Calculated properties

Formula; Space group; System; Theory; Remark; Result; expt.
Hf2TiVN4; No. 10; -; MACE-MPA-0 (machine-learned potential); without LO-TO splitting; highest phonon wavenumber at q = 0 (without LO–TO splitting) 513 cm^-1; -
Sc2InN3; No. 164; -; GGA-PBE; -; calculated smallest valence-to-conduction band gap at the same k-point 2.118 eV; -
NaCl-type magnesium telluride; -; P3221 before optimization; r2SCAN+D3(BJ)-ATM; -; formation energy per atom -1.0 eV/atom; MgTe (P63mc): formation enthalpy = -208 kJ/mol, or -1.08 eV/atom (powder, tabulated experimental enthalpy)
La2Au4GaSb; R-3m; +2.4% biaxial strain in the (10-10) plane; GGA-PBEsol; doubtful; DOS near E_F (about ±0.2 eV) 0.426 states/eV per atom; -
MoSSe; P-3m1; -; GW (G0W0@PBE); -; calculated band gap 0.9 eV; MoSSe (Janus 1H monolayer, P3m1): optical gap = 1.75 eV (monolayer, 77 K, photoluminescence)
BeZnS2; P3m1; -; optB88-vdW; -; "elastic stiffness constant C13 37.70 GPa; elastic stiffness constant C33 180.6 GPa; elastic stiffness constant C44 30.70 GPa"; -
Th2BiN2; I4/mmm; at 4 GPa; GGA-PBEsol; without LO-TO splitting; highest phonon wavenumber at q = 0 (without LO–TO splitting) 565 cm^-1; -
Hf3P2Se2S; No. 38; under an applied pressure of 6 GPa; PET-OMat-S (machine-learned potential); -; V/N 19 Å^3/atom; -
Fe2AsO5; No. 15; -; r²SCAN; -; largest local magnetic moment (spin contribution) 3.990 μB; -
MgCd2ZnTe4; No. 6; under an applied pressure of 1.5 GPa; GGA-PBEsol; -; V/N 31 Å^3/atom; -
Sc3GaN4; R-3m; +0.75% uniaxial strain along [11-20]; GGA-PBEsol; doubtful: the gap is so narrow that the bands may be inverted; electron band mass 0.36 m0; -
Ca2ZnN2; I4/mmm; +2.4% biaxial strain in the (001) plane; GGA-PBE; doubtful; electron band mass 0.36 m0; -
Fe5Co4Ni; No. 166; (0001) plane strained biaxially by +2.25%; GGA-PBEsol; -; ε_⊥ (normal to the (0001) plane) -1.188 %; -
TlSrLaWO6; No. 216; -; GGA-PBE; -; "crystal density 7.332 g/cm³; average nearest-neighbor distance 2.209 Å; lattice parameter a 8.635 Å; mean Tl-site bond distance (CN = 12) 3.061 Å"; -
aluminium arsenide (AlAs); -; +4.5% [001]/[110] shear strain; GW (G0W0@PBE); -; calculated smallest valence-to-conduction band gap at the same k-point 2.234 eV; unstrained AlAs (F-43m): smallest direct gap = 3.0 eV (approximate)
vanadium(III) nitride (VN); No. 194; (0001) plane strained biaxially by -1%; GGA-PBEsol; -; ε_⊥ (normal to the (0001) plane) 0.475 %; -
CsTlSnF6; No. 156; -; GGA-PBEsol; -; calculated band gap 4.9 eV; -
Sr2PbSnO6; No. 123; under an applied pressure of 5 GPa; r²SCAN; -; "lattice parameter a 5.809 Å; unit-cell parameter c 4.106 Å; crystal density 7.158 g/cm³; average nearest-neighbor distance 2.201 Å; mean Pb-site bond distance (CN = 6) 2.084 Å"; -
CoPd; R-3m; -; GGA-PBE; -; net magnetic moment μ 1.1 μ_B/atom; CoPd (phase not stated): saturation moment per atom = 1.16 μB
caesium cadmium triiodide (CsCdI3); No. 221; -; MS2; doubtful: the gap is so narrow that the bands may be crossed or inverted; calculated band gap 0.1 eV; -
ReSSe; -; sheet; r²SCAN; -; "average nearest-neighbor distance 2.420 Å; geometric thickness (center to center of the outermost atoms) 3.418 Å; lattice parameter a 6.541 Å; unit-cell parameter b 11.32 Å; mean Re-site bond distance (CN = 6) 2.464 Å"; -
normal spinel Mg2TiO4; Fd-3m; -; GGA-PBEsol; -; bulk modulus B_0 160 GPa; bulk modulus = 148 GPa (cubic inverse spinel, powder, 300 K, high-pressure XRD)
ScY3O6; No. 146; -; SevenNet-l3i5 (machine-learned potential); -; formation energy per atom -3.5 eV/atom; -
ordered InP0.5As0.5; No. 8; -; GFN1-xTB (tight binding); -; V/N 27 Å^3/atom; -
Hf2ZrTiO8; No. 121; -; GGA-PBE; -; electron band mass 2.75 m0; -
ZrNi4Zn; No. 216; -; GGA-PBEsol; -; V/N 12 Å^3/atom; -
alpha-nickel sulphide; No. 194; (0001) plane strained biaxially by +1%; MACE-MPA-0 (machine-learned potential); without LO-TO splitting; highest phonon wavenumber at q = 0 (without LO–TO splitting) 261 cm^-1; unstrained NiS (R3m): highest zone-centre phonon = 370 cm⁻¹ (Raman)
W3ZrS4Se4; P-6m2; +2.4% biaxial strain in the (0001) plane; PBE+D3(BJ); -; "lattice parameter a 3.357 Å; unit-cell parameter c 24.79 Å; crystal density 7.462 g/cm³; average nearest-neighbor distance 2.525 Å; minimum first-shell distance around W 2.455 Å; distance from W to its farthest first-shell neighbor 2.550 Å"; -
LaLuO3; P3m1; -; PW91; -; harmonic mean of the directional hole effective masses 1.196 m0; -
sulvanite-type copper niobium selenide; -; -; r²SCAN; -; calculated band gap 1.5 eV; band gap = 2.14 eV (powder, optical absorption)
nickelous fluoride (NiF2); No. 136; same cell size and shape as VF2; PET-OMat-S (machine-learned potential); -; softest optical mode frequency at q = 0 (negative if unstable) 128.4 cm^-1; -
ordered Zr0.75Hf0.25; No. 221; -; GGA-PBEsol; -; "DOS near E_F (about ±0.2 eV) 1.401 states/eV per atom; mean magnitude of the group velocity on the Fermi surface 4.622 10⁵ m/s"; -